First-principles data

- N₄NbTiW₂ in Amm2, O-for-N substitution (next to 2 Nb, 1 Ti and 3 W), 1 in 12: GGA-PBEsol density of states N(E) averaged over approximately E_F ± 0.4 eV 0.350 states/eV per atom
- SrCa2MgAu4 in R-3m: AM05 density of states N(E) averaged over approximately E_F ± 0.4 eV 0.518 states/eV per atom
- TiAl3-type Pd3In in I4/mmm, Li substituting for In, 1 in 8: GGA-PBEsol density of states N(E) averaged over approximately E_F ± 0.4 eV 0.725 states/eV per atom
- 2H-AgNiO₂ in P6₃/mmc: r²SCAN (remark: doubtful: the cell's symmetry or starting geometry may have kept it from a lower structure) density of states N(E) averaged over approximately E_F ± 0.4 eV 0.398 states/eV per atom, highest spin moment of any atom 1.002 μB [lab value: AgNiO2 (2H delafossite, charge-ordered tripled cell, P6322): ordered moment = 1.552 μB (for Ni, 4 K, neutron powder diffraction)]
- Nb4Se7S in P3m1: LDA density of states N(E) averaged over approximately E_F ± 0.4 eV 0.556 states/eV per atom
- Ta9Co2S6 in P-62m, Fe substituting for Co, 1 in 4: HSE density of states N(E) averaged over approximately E_F ± 0.4 eV 0.375 states/eV per atom
- RhNi4CuAl6 in Amm2: r2SCAN+rVV10 density of states N(E) averaged over approximately E_F ± 0.4 eV 0.374 states/eV per atom
- BaIn₅Pt in P4/mmm, neutral vacancy on the In sublattice (3-fold site), 28-atom cell: GGA-PBEsol density of states N(E) averaged over approximately E_F ± 0.4 eV 0.421 states/eV per atom
- Al₂Co₉Nb in P4/mmm: GGA-PBEsol density of states N(E) averaged over approximately E_F ± 0.4 eV 1.313 states/eV per atom, spin polarization near the Fermi level -55.33 %, highest spin moment of any atom 1.446 μB
- AlRh₄TiZn₂ in P4/mmm, neutral vacancy on the Ti sublattice, 32-atom cell: HSE density of states N(E) averaged over approximately E_F ± 0.4 eV 0.291 states/eV per atom
- Hf8CN5 in P1, P substituting for N (site 4 of 5), 1 in 10: r2SCAN+rVV10 density of states N(E) averaged over approximately E_F ± 0.4 eV 0.450 states/eV per atom
- C₃Hf₂Zr in P1̄, W-for-Zr substitution, 1 in 4: HSE density of states N(E) averaged over approximately E_F ± 0.4 eV 0.140 states/eV per atom
- BaCa3Pd in Pm-3m, neutral Pd vacancy, 40-atom cell: r2SCAN+SOC density of states N(E) averaged over approximately E_F ± 0.4 eV 0.881 states/eV per atom
- AmOCl in P4/nmm, neutral O vacancy, 24-atom cell: GGA-PBEsol (remark: doubtful) density of states N(E) averaged over approximately E_F ± 0.4 eV 1.400 states/eV per atom, spin polarization near the Fermi level 100 %
- In₃Pt₂ in P3̄m1: r²SCAN density of states N(E) averaged over approximately E_F ± 0.4 eV 0.224 states/eV per atom
- MoS₈TaW₂ in Cm: HSE06+D3(BJ) density of states N(E) averaged over approximately E_F ± 0.4 eV 0.182 states/eV per atom
- MgRh₆W in P4/mmm, Mo-for-W substitution, 1 in 4: GGA-PBEsol density of states N(E) averaged over approximately E_F ± 0.4 eV 0.847 states/eV per atom
- Cr₂Ta in Fd3̄m, Re-for-Ta substitution, 1 in 8: LDA density of states N(E) averaged over approximately E_F ± 0.4 eV 1.165 states/eV per atom
- GaMn₂Rh in F4̄3m: GGA-PBEsol (remark: not the ground state; doubtful) density of states N(E) averaged over approximately E_F ± 0.4 eV 1.121 states/eV per atom, spin polarization near the Fermi level -25.12 %
- BPt₂ in P6₃/mmc, Ga-for-Pt substitution, 1 in 16: GGA-PBEsol density of states N(E) averaged over approximately E_F ± 0.4 eV 0.416 states/eV per atom
- Re₇Si₆U₄ in Im3̄m, neutral vacancy on the U sublattice, 34-atom cell: GGA-PBEsol density of states N(E) averaged over approximately E_F ± 0.4 eV 0.883 states/eV per atom
- MnSn2SbO8 in Cmmm, neutral Sb-on-Sn antisite, 24-atom cell: r²SCAN density of states N(E) averaged over approximately E_F ± 0.4 eV 0.093 states/eV per atom, spin polarization near the Fermi level 91.08 %, net spin magnetisation per cell 8.983 μB, highest spin moment of any atom 3.935 μB
- Sc5Bi3S in P63/mcm: GGA-PBEsol density of states N(E) averaged over approximately E_F ± 0.4 eV 0.773 states/eV per atom, arithmetic mean of the Voigt and Reuss shear moduli 45.93 GPa, modulus of elasticity (Hill average) 115.3 GPa, elastic tensor component C11 155.9 GPa, elastic tensor component C12 56.39 GPa, elastic tensor component C13 41.05 GPa
- Pt₂Se₈SnTi in P3m1: rVV10 density of states N(E) averaged over approximately E_F ± 0.4 eV 0.301 states/eV per atom